Computed values

- Ag1 Al4 Gd1 Ge2 in R-3m: SevenNet-l3i5 (machine-learned potential) average volume per atom 20.4 Å³/atom
- Br2 Cs2 F4 Hf1 in C2/m, biaxial ε∥ = +3%, (001) plane: PBEsol average volume per atom 28.6 Å³/atom
- C12H8Br2AuN4 in P-1, at p = 2.5 GPa: r2SCAN+D3(BJ) average volume per atom 11.1 Å³/atom
- Cl1 Ga1 S1 in Amm2, biaxial ε∥ = -0.75%, (001) plane: PET-OMAD-S+D3(BJ) (machine-learned potential) (remark: doubtful: it relaxed to a cell whose proportions differ from the given one's by over 8%) average volume per atom 23.1 Å³/atom
- As5 Bi2 Ga6 In1 in Imm2, biaxial ε∥ = +0.75%, (001) plane: PET-MAD-S 1.6 (machine-learned potential) average volume per atom 26.2 Å³/atom
- Bi1 Sn3 in I-42d: PBEsol average volume per atom 28.4 Å³/atom
- Fe6 Ni7 Pt1 in P4/mmm, at p = 3 GPa: PET-OMat-S (machine-learned potential) average volume per atom 11.4 Å³/atom
- Br (bromine) in Cmce: r2SCAN+D3(BJ) average volume per atom 31.3 Å³/atom; vs observed: volume = 31.89 Å³/atom (5 K, diffraction)
- MAX-phase Mo2GaC, uniaxial [0001] strain of -0.8%: r2SCAN average volume per atom 13.3 Å³/atom
- C2H3N in Cmc21, at 3 GPa: r2SCAN+D3(BJ) average volume per atom 8.1 Å³/atom
- Pr1 Ru1 Si1 in P4/nmm: SevenNet-0 (machine-learned potential) average volume per atom 21.1 Å³/atom; vs observed: volume = 20.15 Å³/atom (diffraction)
- Br1 H2 I3 Y2 in P3m1, P3m1 ordered phase, 20% dissimilar pairs: HSE06+D3 average volume per atom 25.9 Å³/atom
- Cd2 N2 Ni3 Y3 in R-3m: PET-OMat-S (machine-learned potential) average volume per atom 16.9 Å³/atom
- Be1 Cu2 F4 in I-42m: PBEsol average volume per atom 11.2 Å³/atom
- SnPbGe6Se6Te2 in Pm: PBEsol average volume per atom 24.2 Å³/atom
- C4H9NO4Se in Pc, at p = 4 GPa: MACE-MPA-0+D3(BJ) (machine-learned potential) average volume per atom 8.8 Å³/atom